crystal  symmetry  experiment  theory  result
BaCd₂Sb₂  No. 164  -  DFT (PBEsol)  Hill shear modulus 15.66 GPa; Young's modulus (Voigt–Reuss–Hill average) 41.89 GPa; c11 77.76 GPa; c12 27.55 GPa; c13 27.80 GPa; c33 66.04 GPa
Y₂AlN₃  No. 164  -  PET-OMat-S (machine-learned potential)  Hill shear modulus 77.58 GPa; Young's modulus (Voigt–Reuss–Hill average) 202.0 GPa; c11 288.1 GPa; c12 131.4 GPa; c13 83.52 GPa; c33 356.3 GPa
HfSF₂  No. 123  -  r2SCAN meta-GGA  Hill shear modulus 48.65 GPa; Young's modulus (Voigt–Reuss–Hill average) 126.2 GPa; c11 255.6 GPa; c12 11.59 GPa; c13 14.14 GPa
Cd₂ZnSe₃  No. 156  -  MACE-MPA-0 (machine-learned potential)  Hill shear modulus 15.18 GPa; Young's modulus (Voigt–Reuss–Hill average) 40.81 GPa; c11 67.44 GPa; c12 32.33 GPa; c13 28.42 GPa; c33 79.34 GPa
K₆O₂BrI  No. 123  -  SevenNet-0 (machine-learned potential)  Hill shear modulus 12.93 GPa; Young's modulus (Voigt–Reuss–Hill average) 31.84 GPa; c11 40.27 GPa; c12 9.67 GPa; c13 9.41 GPa; c33 40.46 GPa
Zr₅Al₂C₃  No. 166  -  SevenNet-l3i5 (machine-learned potential)  Hill shear modulus 73.23 GPa; Young's modulus (Voigt–Reuss–Hill average) 184.8 GPa; c11 237.3 GPa; c12 86.08 GPa; c13 80.99 GPa; c33 198.2 GPa
ZrWHf₂N₄  No. 164  -  PET-OMat-S (machine-learned potential)  Hill shear modulus 125.1 GPa; Young's modulus (Voigt–Reuss–Hill average) 322.4 GPa; c11 392.1 GPa; c12 131.3 GPa; c13 195.6 GPa; c33 490.7 GPa
Nb2MoSi6  C222  -  MACE-MPA-0 (machine-learned potential)  Hill shear modulus 147.7 GPa; Young's modulus (Voigt–Reuss–Hill average) 365.4 GPa; νH 0.237; polycrystalline longitudinal sound velocity 8.576 km/s; aggregate shear-wave velocity VS 5.037 km/s; Debye temperature (elastic) 685.4 K
Ag4PdNiSn2  Pm  -  MACE-MPA-0 (machine-learned potential)  Hill shear modulus 20.52 GPa; Young's modulus (Voigt–Reuss–Hill average) 56.87 GPa; νH 0.386; polycrystalline longitudinal sound velocity 3.365 km/s; aggregate shear-wave velocity VS 1.452 km/s; Debye temperature (elastic) 187.1 K
Mn₆AgAlC₂  No. 123  -  PET-OMat-S (machine-learned potential)  Hill shear modulus 73.98 GPa; Young's modulus (Voigt–Reuss–Hill average) 188.6 GPa; c11 264.8 GPa; c12 74.98 GPa; c13 80.66 GPa; c33 254.2 GPa
HT-LiCoO₂  -  shear modulus = 80 GPa (pulse-echo ultrasound), Young's modulus = 198 GPa (pulse-echo ultrasound)  DFT-LDA  Hill shear modulus 97.52 GPa; Young's modulus (Voigt–Reuss–Hill average) 246.3 GPa; c11 395.1 GPa; c12 125.7 GPa; c13 84.01 GPa
Hf₄NbN₅  No. 139  -  PET-OMat-S (machine-learned potential)  Hill shear modulus 128.7 GPa; Young's modulus (Voigt–Reuss–Hill average) 331.7 GPa; c11 435.3 GPa; c12 228.5 GPa; c13 131.6 GPa; c33 500.4 GPa
Co₅Cu₃  No. 187  -  PET-OMat-S (machine-learned potential)  Hill shear modulus 72.75 GPa; Young's modulus (Voigt–Reuss–Hill average) 190.6 GPa; c11 281.8 GPa; c12 134.1 GPa; c13 91.22 GPa; c33 306.5 GPa
Na₂Se  No. 194  -  DFT (PBE)  Hill shear modulus 5.94 GPa; Young's modulus (Voigt–Reuss–Hill average) 16.48 GPa; c11 42.36 GPa; c12 39.86 GPa; c13 12.82 GPa
In₂Ga₂AlP₅  No. 21  -  GFN1-xTB (tight binding)  Hill shear modulus 32.81 GPa; Young's modulus (Voigt–Reuss–Hill average) 85.49 GPa; largest normal-mode wavenumber at the simulation cell's Brillouin-zone center 387.7 cm^-1; E − E(Imm2 ordering) -3.820 meV atom⁻¹; νH 0.303; empirically estimated Vickers hardness 4.954 GPa
Zn₆S₅Te  No. 156  -  PET-OMat-S (machine-learned potential)  Hill shear modulus 29.32 GPa; Young's modulus (Voigt–Reuss–Hill average) 75.46 GPa; c11 95.91 GPa; c12 39.44 GPa; c13 34.08 GPa; c33 126.2 GPa
NiO  No. 216  NiO (Fm-3m): shear modulus = 90.8 GPa (at 298 K, from the elastic constants), Young's modulus = 231.9 GPa (single crystal, 298 K); NiO (R-3m): Poisson's ratio = 0.28 (single crystal, 298 K, Voigt-Reuss-Hill average of measured pseudocubic elastic constants)  rigid-ion Morse (force field)  Hill shear modulus 33.75 GPa; Young's modulus (Voigt–Reuss–Hill average) 93.88 GPa; c11 160.4 GPa; c12 135.0 GPa; c44 63.27 GPa; νH 0.391
TaNbRu₂  No. 47  -  MACE-MPA-0 (machine-learned potential)  Hill shear modulus 61.23 GPa; Young's modulus (Voigt–Reuss–Hill average) 167.7 GPa; νH 0.370; polycrystalline longitudinal sound velocity 4.900 km/s; aggregate shear-wave velocity VS 2.229 km/s; Debye temperature (elastic) 296.7 K
Mn2GaB2  Cmmm  -  SevenNet-l3i5 (machine-learned potential)  Hill shear modulus 86.00 GPa; Young's modulus (Voigt–Reuss–Hill average) 232.4 GPa; νH 0.351; polycrystalline longitudinal sound velocity 7.229 km/s; aggregate shear-wave velocity VS 3.465 km/s; Debye temperature (elastic) 551.0 K
Sn₅C₃  No. 215  -  PET-OMat-S (machine-learned potential)  Hill shear modulus 36.01 GPa; Young's modulus (Voigt–Reuss–Hill average) 93.59 GPa; c11 115.8 GPa; c12 58.68 GPa; c44 42.03 GPa
SrCaVO₄  No. 107  -  MACE-MPA-0 (machine-learned potential)  Hill shear modulus 54.91 GPa; Young's modulus (Voigt–Reuss–Hill average) 143.9 GPa; c11 177.1 GPa; c12 74.17 GPa; c13 108.9 GPa; c33 222.7 GPa
Li₂VNbO₆  No. 148  -  SevenNet-0 (machine-learned potential)  Hill shear modulus 71.75 GPa; Young's modulus (Voigt–Reuss–Hill average) 180.8 GPa; c11 232.8 GPa; c12 71.38 GPa; c13 81.47 GPa; c33 198.3 GPa
CuGaSTe  No. 24  -  PET-OMAD-S (machine-learned potential)  Hill shear modulus 27.56 GPa; Young's modulus (Voigt–Reuss–Hill average) 72.36 GPa
CdHg₂Se₃  No. 8  -  PET-OMAD-S (machine-learned potential)  Hill shear modulus 14.00 GPa; Young's modulus (Voigt–Reuss–Hill average) 38.44 GPa